First-principles data

Formula & Symmetry & Case & Theory & Remark & Result & measured \\
\hline
silicon carbide (SiC) & No. 187 & pressure: 3 GPa & PBEsol on HSE06 bands + SOC & - & 300 K electron mobility averaged over x, y and z 254.2 cm²/Vs; basal-plane electron mobility at room temperature 324.1 cm²/Vs; c-axis electron mobility μ$_n$ (300 K) 114.3 cm²/Vs; hole mobility at room temperature averaged over x, y and z 81.72 cm²/Vs; μ$_h$ (⊥ c, 300 K) 94.10 cm²/Vs; hole drift mobility μ$_p$ (∥ c, T = 300 K) 56.94 cm²/Vs & SiC (4H, P63mc): electron mobility 1000 cm²/(V s) (along c, 298 K, light doping, 1e14 cm-3); SiC (4H, P63mc) at ambient pressure: hole mobility 120 cm²/(V s) (in the basal plane, 298 K), hole mobility 120 cm²/(V s) (along c, 298 K); SiC (6H, P63mc) at ambient pressure: electron mobility 400 cm²/(V s) (in the basal plane); SiC (phase not stated) at ambient pressure: hole mobility 40 cm²/(V s) (300 K, drift mobility, highest value obtained); SiC (α) at ambient pressure: electron mobility 400 cm²/(V s) (300 K, pure material, phonon-limited) \\
zinc blende magnesium selenide & No. 216 & biaxial ε$_∥$ = -1.6%, (001) plane & PBEsol on HSE06 bands + SOC & - & 300 K electron mobility averaged over x, y and z 319.8 cm²/Vs; directionally averaged electron mobility in the plane of the applied strain at room temperature 317.9 cm²/Vs; 300 K electron mobility, perpendicular to the plane of strain 323.4 cm²/Vs; hole mobility at room temperature averaged over x, y and z 18.75 cm²/Vs; average hole mobility in the strained plane at room temperature 20.88 cm²/Vs; mobility of holes along the normal to the strained plane at room temperature 14.48 cm²/Vs & - \\
YSc$_2$InN$_4$ & No. 65 & - & PBEsol on HSE06 bands + SOC & - & 300 K electron mobility averaged over x, y and z 222.0 cm²/Vs; directionally averaged electron mobility in the plane of the applied strain at room temperature 182.2 cm²/Vs; 300 K electron mobility, perpendicular to the plane of strain 301.7 cm²/Vs & - \\
Mg$_2$ZnO$_3$ & No. 71 & -0.8% uniaxial strain parallel to [001] & PBEsol on HSE06 bands + SOC & - & 300 K electron mobility averaged over x, y and z 245.0 cm²/Vs; electron mobility parallel to the applied stress at room temperature 249.7 cm²/Vs; average μ$_e$ perpendicular to the stress direction at room temperature 242.6 cm²/Vs & - \\
ZrPtGe & No. 216 & biaxial ε$_∥$ = -3%, (001) plane & PBEsol on HSE06 bands + SOC & - & 300 K electron mobility averaged over x, y and z 61.05 cm²/Vs; directionally averaged electron mobility in the plane of the applied strain at room temperature 59.33 cm²/Vs; 300 K electron mobility, perpendicular to the plane of strain 64.49 cm²/Vs; hole mobility at room temperature averaged over x, y and z 383.4 cm²/Vs; average hole mobility in the strained plane at room temperature 414.4 cm²/Vs; mobility of holes along the normal to the strained plane at room temperature 321.3 cm²/Vs & - \\
ZnSiN2 & R3m & at 5 GPa & PBEsol on HSE06 bands + SOC & - & 300 K electron mobility averaged over x, y and z 568.1 cm²/Vs; basal-plane electron mobility at room temperature 656.2 cm²/Vs; c-axis electron mobility μ$_n$ (300 K) 391.9 cm²/Vs; hole mobility at room temperature averaged over x, y and z 56.26 cm²/Vs; μ$_h$ (⊥ c, 300 K) 77.82 cm²/Vs & - \\
2H-tungsten disulfide & No. 194 & biaxial ε$_∥$ = +0.75%, (0001) plane & PBEsol on HSE06 bands + SOC & - & 300 K electron mobility averaged over x, y and z 273.7 cm²/Vs; directionally averaged electron mobility in the plane of the applied strain at room temperature 406.9 cm²/Vs; 300 K electron mobility, perpendicular to the plane of strain 7.221 cm²/Vs; hole mobility at room temperature averaged over x, y and z 1007 cm²/Vs; average hole mobility in the strained plane at room temperature 1186 cm²/Vs; mobility of holes along the normal to the strained plane at room temperature 649.0 cm²/Vs & - \\
Sc$_2$Se$_2$Te & No. 71 & - & PBEsol on HSE06 bands + SOC & - & 300 K electron mobility averaged over x, y and z 56.36 cm²/Vs; hole mobility at room temperature averaged over x, y and z 200.8 cm²/Vs & - \\
MgZn$_2$O$_3$ & No. 119 & biaxial ε$_∥$ = +1%, (001) plane & PBEsol on HSE06 bands + SOC & - & 300 K electron mobility averaged over x, y and z 246.4 cm²/Vs; directionally averaged electron mobility in the plane of the applied strain at room temperature 248.6 cm²/Vs; 300 K electron mobility, perpendicular to the plane of strain 242.0 cm²/Vs & - \\
1T-HfS2 & P-3m1 & - & PBEsol on HSE06 bands + SOC & - & 300 K electron mobility averaged over x, y and z 28.57 cm²/Vs; basal-plane electron mobility at room temperature 36.82 cm²/Vs; c-axis electron mobility μ$_n$ (300 K) 12.06 cm²/Vs; hole mobility at room temperature averaged over x, y and z 21.78 cm²/Vs; μ$_h$ (⊥ c, 300 K) 9.007 cm²/Vs; hole drift mobility μ$_p$ (∥ c, T = 300 K) 47.32 cm²/Vs & - \\
layered hexagonal scandium nitride & - & - & PBEsol on HSE06 bands + SOC & - & 300 K electron mobility averaged over x, y and z 278.9 cm²/Vs; basal-plane electron mobility at room temperature 195.7 cm²/Vs; c-axis electron mobility μ$_n$ (300 K) 445.3 cm²/Vs; hole mobility at room temperature averaged over x, y and z 344.3 cm²/Vs; μ$_h$ (⊥ c, 300 K) 217.0 cm²/Vs; hole drift mobility μ$_p$ (∥ c, T = 300 K) 599.0 cm²/Vs & ScN (Fm-3m): electron mobility 19 cm²/(V s) (2.3e+20 carriers per cm³, Hall mobility, n-type, before annealing in Mg vapour), electron mobility 158 cm²/(V s) (1.1e+20 carriers per cm³, Hall mobility, n-type, after annealing in Mg vapour at 1000 C) \\
Al$_2$BAs$_3$ & No. 119 & pressure: 4 GPa & PBEsol on HSE06 bands + SOC & - & 300 K electron mobility averaged over x, y and z 466.4 cm²/Vs; basal-plane electron mobility at room temperature 617.6 cm²/Vs; c-axis electron mobility μ$_n$ (300 K) 164.0 cm²/Vs; hole mobility at room temperature averaged over x, y and z 736.0 cm²/Vs; μ$_h$ (⊥ c, 300 K) 794.6 cm²/Vs; hole drift mobility μ$_p$ (∥ c, T = 300 K) 618.7 cm²/Vs & - \\
InAl$_2$N$_3$ & No. 156 & -1.5% uniaxial strain parallel to [0001] & PBEsol on HSE06 bands + SOC & - & 300 K electron mobility averaged over x, y and z 831.5 cm²/Vs; electron mobility parallel to the applied stress at room temperature 922.2 cm²/Vs; average μ$_e$ perpendicular to the stress direction at room temperature 786.2 cm²/Vs; hole mobility at room temperature averaged over x, y and z 29.05 cm²/Vs; longitudinal hole mobility μ$_h$ (along the stress, T = 300 K) 0.946 cm²/Vs; average μ$_h$ normal to the stress axis at room temperature 43.10 cm²/Vs & - \\
Sr2MgS3 & P-3m1 & - & PBEsol on HSE06 bands + SOC & - & 300 K electron mobility averaged over x, y and z 53.04 cm²/Vs; basal-plane electron mobility at room temperature 54.58 cm²/Vs; c-axis electron mobility μ$_n$ (300 K) 49.95 cm²/Vs & - \\
YKSTe & No. 160 & - & PBEsol on HSE06 bands + SOC & - & 300 K electron mobility averaged over x, y and z 20.65 cm²/Vs; basal-plane electron mobility at room temperature 26.36 cm²/Vs; c-axis electron mobility μ$_n$ (300 K) 9.234 cm²/Vs; hole mobility at room temperature averaged over x, y and z 26.18 cm²/Vs; μ$_h$ (⊥ c, 300 K) 38.89 cm²/Vs; hole drift mobility μ$_p$ (∥ c, T = 300 K) 0.780 cm²/Vs & - \\
ordered Ge$_{0.75}$Si$_{0.25}$ & No. 115 & - & PBEsol on HSE06 bands + SOC & doubtful & 300 K electron mobility averaged over x, y and z 15790 cm²/Vs; c-axis electron mobility μ$_n$ (300 K) 18380 cm²/Vs; hole mobility at room temperature averaged over x, y and z 1681 cm²/Vs; μ$_h$ (⊥ c, 300 K) 1655 cm²/Vs; hole drift mobility μ$_p$ (∥ c, T = 300 K) 1733 cm²/Vs & Ge0.75Si0.25 (alloy, Fd-3m): electron mobility 370 cm²/(V s) (2.9e+16 carriers per cm³) \\
GaAl$_2$N$_3$ & No. 44 & -0.75% uniaxial strain parallel to [001] & PBEsol on HSE06 bands + SOC & - & 300 K electron mobility averaged over x, y and z 478.4 cm²/Vs; electron mobility parallel to the applied stress at room temperature 499.6 cm²/Vs; average μ$_e$ perpendicular to the stress direction at room temperature 467.8 cm²/Vs; hole mobility at room temperature averaged over x, y and z 38.53 cm²/Vs; longitudinal hole mobility μ$_h$ (along the stress, T = 300 K) 32.22 cm²/Vs; average μ$_h$ normal to the stress axis at room temperature 41.69 cm²/Vs & - \\
MgHgS2 & P-4m2 & - & PBEsol on HSE06 bands + SOC & - & 300 K electron mobility averaged over x, y and z 207.3 cm²/Vs; basal-plane electron mobility at room temperature 205.6 cm²/Vs; c-axis electron mobility μ$_n$ (300 K) 210.7 cm²/Vs; electron mobility parallel to the applied stress at room temperature 205.6 cm²/Vs; average μ$_e$ perpendicular to the stress direction at room temperature 208.1 cm²/Vs & - \\
B$_2$PAs & No. 115 & - & PBEsol on HSE06 bands + SOC & doubtful & 300 K electron mobility averaged over x, y and z 868.9 cm²/Vs; basal-plane electron mobility at room temperature 801.3 cm²/Vs; c-axis electron mobility μ$_n$ (300 K) 1004 cm²/Vs; hole mobility at room temperature averaged over x, y and z 2406 cm²/Vs; μ$_h$ (⊥ c, 300 K) 2308 cm²/Vs; hole drift mobility μ$_p$ (∥ c, T = 300 K) 2601 cm²/Vs & - \\
ordered Sn$_{0.125}$Si$_{0.875}$ & No. 121 & - & PBEsol on HSE06 bands + SOC & - & 300 K electron mobility averaged over x, y and z 1337 cm²/Vs; basal-plane electron mobility at room temperature 1330 cm²/Vs; c-axis electron mobility μ$_n$ (300 K) 1351 cm²/Vs; hole mobility at room temperature averaged over x, y and z 1498 cm²/Vs; μ$_h$ (⊥ c, 300 K) 1537 cm²/Vs; hole drift mobility μ$_p$ (∥ c, T = 300 K) 1420 cm²/Vs & - \\
ZnAlAsSe & No. 160 & biaxial ε$_∥$ = -1%, (0001) plane & PBEsol on HSE06 bands + SOC & - & 300 K electron mobility averaged over x, y and z 1057 cm²/Vs; directionally averaged electron mobility in the plane of the applied strain at room temperature 986.6 cm²/Vs; 300 K electron mobility, perpendicular to the plane of strain 1197 cm²/Vs; hole mobility at room temperature averaged over x, y and z 160.7 cm²/Vs; average hole mobility in the strained plane at room temperature 213.4 cm²/Vs; mobility of holes along the normal to the strained plane at room temperature 55.41 cm²/Vs & - \\
ScZnAlO$_4$ & No. 160 & - & PBEsol on HSE06 bands + SOC & - & 300 K electron mobility averaged over x, y and z 161.9 cm²/Vs; basal-plane electron mobility at room temperature 176.5 cm²/Vs; c-axis electron mobility μ$_n$ (300 K) 132.7 cm²/Vs; electron mobility parallel to the applied stress at room temperature 132.7 cm²/Vs; average μ$_e$ perpendicular to the stress direction at room temperature 176.5 cm²/Vs & - \\
ordered CaS$_{0.5}$Se$_{0.5}$ & No. 123 & biaxial ε$_∥$ = +1.5%, (001) plane & PBEsol on HSE06 bands + SOC & - & 300 K electron mobility averaged over x, y and z 58.53 cm²/Vs; directionally averaged electron mobility in the plane of the applied strain at room temperature 62.23 cm²/Vs; 300 K electron mobility, perpendicular to the plane of strain 51.13 cm²/Vs & - \\
RbNbS2 & P-6m2 & - & PBEsol on HSE06 bands + SOC & - & 300 K electron mobility averaged over x, y and z 94.28 cm²/Vs; basal-plane electron mobility at room temperature 140.5 cm²/Vs; c-axis electron mobility μ$_n$ (300 K) 1.869 cm²/Vs; hole mobility at room temperature averaged over x, y and z 237.0 cm²/Vs; μ$_h$ (⊥ c, 300 K) 259.2 cm²/Vs; hole drift mobility μ$_p$ (∥ c, T = 300 K) 192.6 cm²/Vs & - \\
α-NaFeO2-type SrHfN2 & R-3m & +1% biaxial strain in the (0001) plane & PBEsol on HSE06 bands + SOC & doubtful & 300 K electron mobility averaged over x, y and z 256.3 cm²/Vs; directionally averaged electron mobility in the plane of the applied strain at room temperature 255.3 cm²/Vs; 300 K electron mobility, perpendicular to the plane of strain 258.3 cm²/Vs; hole mobility at room temperature averaged over x, y and z 129.6 cm²/Vs; average hole mobility in the strained plane at room temperature 160.7 cm²/Vs; mobility of holes along the normal to the strained plane at room temperature 67.51 cm²/Vs & - \\
half-Heusler HfPtGe & F-43m & +2.4% biaxial strain in the (111) plane & PBEsol on HSE06 bands + SOC & - & 300 K electron mobility averaged over x, y and z 57.81 cm²/Vs; directionally averaged electron mobility in the plane of the applied strain at room temperature 63.97 cm²/Vs; 300 K electron mobility, perpendicular to the plane of strain 45.50 cm²/Vs; hole mobility at room temperature averaged over x, y and z 389.3 cm²/Vs; average hole mobility in the strained plane at room temperature 255.0 cm²/Vs; mobility of holes along the normal to the strained plane at room temperature 657.9 cm²/Vs & - \\
GeSi$_2$ & No. 119 & -1.2% uniaxial strain parallel to [001] & PBEsol on HSE06 bands + SOC & doubtful & 300 K electron mobility averaged over x, y and z 1903 cm²/Vs; electron mobility parallel to the applied stress at room temperature 376.9 cm²/Vs; average μ$_e$ perpendicular to the stress direction at room temperature 2667 cm²/Vs & - \\
ordered Cs$_{0.5}$Rb$_{0.5}$MgAs & No. 99 & - & PBEsol on HSE06 bands + SOC & - & 300 K electron mobility averaged over x, y and z 343.3 cm²/Vs; basal-plane electron mobility at room temperature 372.6 cm²/Vs; c-axis electron mobility μ$_n$ (300 K) 284.5 cm²/Vs; hole mobility at room temperature averaged over x, y and z 28.62 cm²/Vs; μ$_h$ (⊥ c, 300 K) 39.08 cm²/Vs; hole drift mobility μ$_p$ (∥ c, T = 300 K) 7.701 cm²/Vs & - \\
ordered Mg$_{0.5}$Zn$_{0.5}$O & No. 31 & - & PBEsol on HSE06 bands + SOC & - & 300 K electron mobility averaged over x, y and z 244.6 cm²/Vs; directionally averaged electron mobility in the plane of the applied strain at room temperature 255.1 cm²/Vs; 300 K electron mobility, perpendicular to the plane of strain 223.5 cm²/Vs & - \\
ordered In$_{0.5}$Al$_{0.5}$Sb & No. 160 & biaxial ε$_∥$ = -0.75%, (0001) plane & PBEsol on HSE06 bands + SOC & - & 300 K electron mobility averaged over x, y and z 5688 cm²/Vs; directionally averaged electron mobility in the plane of the applied strain at room temperature 5727 cm²/Vs; 300 K electron mobility, perpendicular to the plane of strain 5611 cm²/Vs; hole mobility at room temperature averaged over x, y and z 1091 cm²/Vs; average hole mobility in the strained plane at room temperature 1482 cm²/Vs; mobility of holes along the normal to the strained plane at room temperature 309.6 cm²/Vs & unstrained In0.5Al0.5Sb (alloy, F-43m): hole mobility 80 cm²/(V s) (298 K) \\
MgZn2WN4 & I-42m & - & PBEsol on HSE06 bands + SOC & - & 300 K electron mobility averaged over x, y and z 94.75 cm²/Vs; basal-plane electron mobility at room temperature 73.86 cm²/Vs; c-axis electron mobility μ$_n$ (300 K) 136.5 cm²/Vs; hole mobility at room temperature averaged over x, y and z 48.46 cm²/Vs; μ$_h$ (⊥ c, 300 K) 52.45 cm²/Vs; hole drift mobility μ$_p$ (∥ c, T = 300 K) 40.48 cm²/Vs & - \\
w-boron nitride & No. 186 & +2.4% uniaxial strain parallel to [11$\bar{2}$0] & PBEsol on HSE06 bands + SOC & - & 300 K electron mobility averaged over x, y and z 2190 cm²/Vs; electron mobility parallel to the applied stress at room temperature 1873 cm²/Vs; average μ$_e$ perpendicular to the stress direction at room temperature 2349 cm²/Vs; hole mobility at room temperature averaged over x, y and z 720.8 cm²/Vs; longitudinal hole mobility μ$_h$ (along the stress, T = 300 K) 492.3 cm²/Vs; average μ$_h$ normal to the stress axis at room temperature 835.0 cm²/Vs & BN (cubic, F-43m): hole mobility 500 cm²/(V s) (300 K, p-type, acceptor concentration 5e18 cm-3); unstrained BN (F-43m): electron mobility 825 cm²/(V s) (295 K, Hall mobility, Hall effect) \\